Calculated properties

In experiments on AlN (F-43m), the highest zone-centre phonon is 646 cm⁻¹ (film, infrared spectroscopic ellipsometry). AlN ((0001) plane strained biaxially by -0.5%) was studied in DFT-PBE (remark: without LO-TO splitting), where its maximum zone-center phonon frequency (no LO-TO splitting) equals 711 1/cm.
Within MACE-MPA-0 (machine-learned potential), YAl3O6 (C2/m, #12) is found to have a Voigt–Reuss–Hill shear modulus of 75.99 GPa, a VRH-averaged elastic modulus E of 192.6 GPa, a νH of 0.267, a longitudinal wave velocity of the polycrystalline aggregate of 7.947 km/s, a speed of sound (shear waves, polycrystal) of 4.479 km/s and a Debye temperature from elastic constants of 654.3 K.
Within PET-OMAD-S (machine-learned potential), VW2Ge3Si3 (Cm, #8) is found to have a cell volume per atom of 13.9 Å^3/atom.
Within DFT-PBE, CdZnO2 (P3m1, #156) ((0001) plane strained biaxially by +2.25%) is found to have a lowest q = 0 optical phonon frequency ν_opt (minus sign if imaginary) of 71.68 1/cm.
NaMgAs (P4/nmm, #129) ((001) plane strained biaxially by -1.2%) was studied in SevenNet-0+D3(BJ) (machine-learned potential) (remark: without LO-TO splitting), where its maximum zone-center phonon frequency (no LO-TO splitting) equals 286 1/cm.
Within MACE-MPA-0 (machine-learned potential), VCo4Si10 (I4/mmm) is found to have a bulk modulus B of 156 GPa.
A two-dimensional (2D) nanosheet of Sb2S3 (εyy = +2%, other strain components zero, y in-plane and ⊥ shortest lattice vector) was studied in DFT (LDA), where its E_vac − E_CBM equals 4.47 eV.
CdZnTe2 (P3m1) (+1% biaxial strain in the (0001) plane, other dimensions held) was studied in bond-order (force field) (remark: without LO-TO splitting), where its maximum zone-center phonon frequency (no LO-TO splitting) equals 221 1/cm.
Measurements on Ta (Im-3m) find a shear modulus of 70.5 GPa (polycrystal, 293 K, technically pure, vacuum-arc melted), a Young's modulus of 186 GPa (bulk), a C11 of 262 GPa (bcc), a C12 of 161 GPa (bcc), a C44 of 82.5 GPa (single crystal) and a Poisson's ratio of 0.34 (polycrystal, annealed, commercial purity). Within PET-OMat-S (machine-learned potential), Ta (Im-3m) is found to have a Voigt–Reuss–Hill shear modulus of 34.40 GPa, a VRH-averaged elastic modulus E of 97.26 GPa, a stiffness matrix element C11 of 226.2 GPa, a stiffness matrix element C12 of 167.9 GPa, a stiffness matrix element C44 of 38.41 GPa and a νH of 0.413.
Within DFT-PBE, Ba2Ni5Ga4 (Cmce, #64) is found to have a calculated k-mesh bandgap (can be wider than the actual bandgap, values under 0.1 eV given as 0) of 0.00 eV.
GaAl3N4 (Pm, #6) (38% unlike-species pairs, Pm ordering) was studied in PET-MAD-S 1.6 (machine-learned potential), where its relative energy vs. the Pm ordering with 33% heteroatomic pairs equals -0.593 meV atom⁻¹.
B5P3As2 (R3m, #160) (+3% strain along the [0001] axis, no transverse cell relaxation) was studied in GFN1-xTB (tight binding), where its strain energy equals 12.09 meV atom⁻¹ and its uniaxial tensile stress (negative in compression) equals 10.11 GPa.
Within DFT-PBE, W6Cr7 (R-3m, #166) is found to have a cell volume per atom of 13.7 Å^3/atom.
Within DFT-PBEsol, In5AlP6 (Cm, #8) (+1.5% [001] uniaxial strain) is found to have a calculated VBM–CBM gap of 0.84 eV.
Within GW (G0W0 from LDA), PdBr2 (C2/c, #15) is found to have a calculated minimum vertical band gap of 1.989 eV.
Within rev-vdW-DF2, GePSe3 (C2/m) (on the lattice of SnPSe3) is found to have a me* of 0.21 mₑ.
SiC (Imm2, #44) (using the GeC cell parameters) was studied in DFT (LDA) (remark: doubtful), where its electronic density of states near the Fermi level (within about 0.2 eV) equals 0.196 states/eV per atom.
Within MEAM (force field), CoAl3 (P4/mmm, #123) ((001) plane strained biaxially by +2.4%) is found to have a strain energy of 9.453 meV atom⁻¹ and an average of the two in-plane principal stresses (tension taken as positive) of 4.355 GPa.
A two-dimensional (2D) nanosheet of Ge2SSe (+2% in-plane biaxial strain) was studied in DFT-r2SCAN (remark: doubtful: it relaxed to a cell whose proportions differ from the given one's by over 8%; without LO-TO splitting), where its maximum zone-center phonon frequency (no LO-TO splitting) equals 344 1/cm.
Ga2AlN3 (P-3m1, #164) (under 8 GPa pressure) was studied in r2SCAN+rVV10 (remark: doubtful), where its hole effective mass (harmonic mean over directions) equals 0.725 mₑ.
Na2Bi2SO3 (Imm2, #44) was studied in HSEsol, where its calculated minimum vertical band gap equals 2.144 eV.
Experiment gives VNi3 (I4/mmm) at ambient pressure a volume of 11.31 Å³/atom (diffraction). Within MEAM (force field), D022 VNi3 (I4/mmm, #139) (under 4.5 GPa pressure) is found to have a cell volume per atom of 11.7 Å^3/atom.
PbAl2ZrO6 (I-42m) was studied in DFT (LDA), where its formation energy per atom equals -2.89 eV per atom.
HfTiNi2Sn2 (Pmn21, #31) ((100) plane strained biaxially by +3%) was studied in HSE03, where its calculated minimum vertical band gap equals 0.221 eV.
rutile TaO2 (P42/mnm, #136) (under 6 GPa pressure) was studied in DFT-PBEsol, where its electronic density of states near the Fermi level (within about 0.2 eV) equals 0.383 states/eV per atom.
InVGe2 (R3m, #160) was studied in DFT-PBEsol, where its formation energy per atom equals 0.25 eV per atom.
Within PET-MAD-S 1.6 (machine-learned potential), PdAuAg2 (Pmm2, #25) (remark: without LO-TO splitting) is found to have a maximum zone-center phonon frequency (no LO-TO splitting) of 173 1/cm.
CsKCl2 (R-3m, #166) (under 6 GPa pressure) was studied in DFT-PBEsol, where its lowest q = 0 optical phonon frequency ν_opt (minus sign if imaginary) equals 96.93 1/cm, its mean electronic dielectric constant ε∞ equals 2.805, its isotropically averaged refractive index n(λ → ∞) equals 1.675 and its optical birefringence (extraordinary minus ordinary) equals 0.021.
rock salt CrN (Fm-3m, #225) was studied in MACE-MPA-0 (machine-learned potential) (remark: not the ground state), where its longitudinal wave velocity of the polycrystalline aggregate equals 5.553 km/s, its speed of sound (shear waves, polycrystal) equals 2.434 km/s and its Debye temperature from elastic constants equals 398.5 K.
Ni4In7Sb (R3m, #160) ((0001) plane strained biaxially by +1.2%) was studied in DFT-PBE, where its cell volume per atom equals 20.5 Å^3/atom.
Within PET-MAD-S 1.6+D3(BJ) (machine-learned potential), CaZnAsI (R3m) (remark: doubtful: it relaxed to a cell whose proportions differ from the given one's by over 8%; without LO-TO splitting) is found to have a maximum zone-center phonon frequency (no LO-TO splitting) of 226 1/cm.
Within DFT-PBE, LaPdCu4 (R3m, #160) (remark: doubtful: it includes the strain energy of another functional's geometry) is found to have a formation energy per atom of -0.25 eV per atom.